Calculated properties

| formula | space group | case | measured | theory | remark | result |
|---|---|---|---|---|---|---|
| Sn3P4 | P63/m | - | - | LDA | - | minimum optical phonon frequency ω_min at the Γ point (imaginary modes negative) -147.6 cm⁻¹ |
| SnMg2GeO6 | R3 | - | - | SevenNet-0 (machine-learned potential) | - | minimum optical phonon frequency ω_min at the Γ point (imaginary modes negative) 158.4 cm⁻¹ |
| ordered In0.5Ga0.5S | P-6m2 | in the unit cell of InGaSe2 | - | PET-OMAD-S+D3(BJ) (machine-learned potential) | - | minimum optical phonon frequency ω_min at the Γ point (imaginary modes negative) 16.33 cm⁻¹ |
| ordered ZrS0.5Se1.5 | P3m1 | - | - | GFN1-xTB (tight binding) | doubtful: it relaxed to a cell whose proportions differ from the given one's by over 8% | minimum optical phonon frequency ω_min at the Γ point (imaginary modes negative) 19.62 cm⁻¹ |
| ordered Sn0.5Ge0.5 | Fmmm | strained +0.75% in shear between [010] and [100] | - | PET-OMAD-S (machine-learned potential) | - | minimum optical phonon frequency ω_min at the Γ point (imaginary modes negative) 42.91 cm⁻¹ |
| ordered InP0.5As0.5 | R3m | - | - | WC | - | minimum optical phonon frequency ω_min at the Γ point (imaginary modes negative) 45.81 cm⁻¹ |
| rock-salt zirconium nitride | - | biaxial ε_∥ = +1%, (001) plane | - | LDA | - | minimum optical phonon frequency ω_min at the Γ point (imaginary modes negative) 479.9 cm⁻¹ |
| ordered Mg0.25Zn0.75O | Amm2 | -3.6% axial strain along [010] at fixed cross-section | - | PBEsol | - | minimum optical phonon frequency ω_min at the Γ point (imaginary modes negative) 78.47 cm⁻¹ |
| Al2NiRh | P4/mmm | pressure: 3 GPa | - | PBE | - | minimum optical phonon frequency ω_min at the Γ point (imaginary modes negative) 151.0 cm⁻¹ |
| AlB2-type titanium diboride | - | biaxial ε_∥ = -2%, (11-20) plane | - | r²SCAN | - | minimum optical phonon frequency ω_min at the Γ point (imaginary modes negative) 531.7 cm⁻¹ |
| Al2Ga3InN6 | P3m1 | - | - | PET-OMAD-S (machine-learned potential) | - | minimum optical phonon frequency ω_min at the Γ point (imaginary modes negative) 64.89 cm⁻¹ |
| cobalt(II) selenide (CoSe) | P63/mmc | -3.6% axial strain along [0001] at fixed cross-section | - | PBEsol | - | minimum optical phonon frequency ω_min at the Γ point (imaginary modes negative) 74.30 cm⁻¹ |
| ilmenite-type zinc metagermanate | R-3 | - | - | rigid-ion Morse (force field) | - | minimum optical phonon frequency ω_min at the Γ point (imaginary modes negative) 151.6 cm⁻¹ |
| α-quartz SiO2 | P3121 | +2.25% biaxial strain in the (0001) plane | - | non-SCC DFTB (tight binding) | - | minimum optical phonon frequency ω_min at the Γ point (imaginary modes negative) 94.60 cm⁻¹ |
| ordered Sn0.25Si0.75 | P3m1 | +1.6% axial strain along [11-20] at fixed cross-section | - | LDA | - | minimum optical phonon frequency ω_min at the Γ point (imaginary modes negative) 64.64 cm⁻¹ |
| Ga2S2Se | Imm2 | - | - | PBEsol | - | minimum optical phonon frequency ω_min at the Γ point (imaginary modes negative) 41.61 cm⁻¹ |
| AlIrRuTi | P4mm | biaxial ε_∥ = +1.2%, (110) plane | - | r²SCAN | - | minimum optical phonon frequency ω_min at the Γ point (imaginary modes negative) 134.4 cm⁻¹ |
| 4H-Ge | P63/mmc | +1.8% shear strain between [1-100] and [11-20] | - | GFN1-xTB (tight binding) | - | minimum optical phonon frequency ω_min at the Γ point (imaginary modes negative) 41.13 cm⁻¹ |
| AlInPSb | P3m1 | - | - | PBE | - | minimum optical phonon frequency ω_min at the Γ point (imaginary modes negative) 49.10 cm⁻¹ |
| orthorhombic silicon diselenide | Ibam | biaxial ε_∥ = +1.5%, (100) plane | - | LDA | doubtful: it relaxed to a cell whose proportions differ from the given one's by over 8% | minimum optical phonon frequency ω_min at the Γ point (imaginary modes negative) 58.07 cm⁻¹ |
| alpha-SnO | P4/nmm | +1.2% biaxial strain in the (001) plane | - | PBE+D3(BJ) | - | minimum optical phonon frequency ω_min at the Γ point (imaginary modes negative) 107.2 cm⁻¹ |
| NaCl-type lithium hydride | - | +1.6% axial strain along [111] at fixed cross-section | unstrained LiH (Fm-3m): electronic permittivity 3.6 (table mostly at 300 K), refractive index 1.9847 (at 589.2 nm, 298 K, prism refraction) | PBEsol+D3(BJ) | - | minimum optical phonon frequency ω_min at the Γ point (imaginary modes negative) 682.9 cm⁻¹; average high-frequency dielectric constant 4.836; orientationally averaged refractive index in the long-wavelength limit 2.199; optical birefringence (extraordinary minus ordinary) -0.001 |
| HgMnNi2 | Fm-3m | - | - | r²SCAN | - | minimum optical phonon frequency ω_min at the Γ point (imaginary modes negative) 163.8 cm⁻¹ |
| Pd5Co3Ni2 | Cmmm | - | - | MACE-MPA-0 (machine-learned potential) | - | minimum optical phonon frequency ω_min at the Γ point (imaginary modes negative) 91.50 cm⁻¹ |
| AlGaSc4As6 | P3m1 | - | - | MACE-MPA-0 (machine-learned potential) | - | minimum optical phonon frequency ω_min at the Γ point (imaginary modes negative) 24.57 cm⁻¹ |
| ordered CdS0.5Se0.5 | P-6m2 | (0001) biaxial strain, ε_∥ = +2.4%, ε_⊥ = 0 | - | SevenNet-0 (machine-learned potential) | - | minimum optical phonon frequency ω_min at the Γ point (imaginary modes negative) 35.22 cm⁻¹ |
| CrWTaN3 | P-6 | - | - | MACE-MPA-0 (machine-learned potential) | - | minimum optical phonon frequency ω_min at the Γ point (imaginary modes negative) 23.92 cm⁻¹ |
| NiCuAl2 | P4/mmm | - | - | PBEsol | - | minimum optical phonon frequency ω_min at the Γ point (imaginary modes negative) 153.1 cm⁻¹ |
| SiZrN2 | P4/mmm | - | - | PET-OMAD-S (machine-learned potential) | - | minimum optical phonon frequency ω_min at the Γ point (imaginary modes negative) -352.4 cm⁻¹ |
| SnGeSeTe | R3m | +3% uniaxial deformation along [0001] | - | MACE-MPA-0 (machine-learned potential) | - | minimum optical phonon frequency ω_min at the Γ point (imaginary modes negative) 54.23 cm⁻¹ |
| In3PAs2 | P3m1 | +2% uniaxial strain along [0001] | - | PBE | - | minimum optical phonon frequency ω_min at the Γ point (imaginary modes negative) 38.34 cm⁻¹ |
| Cd2CaSb2 | P-3m1 | - | - | r²SCAN | - | minimum optical phonon frequency ω_min at the Γ point (imaginary modes negative) 46.87 cm⁻¹ |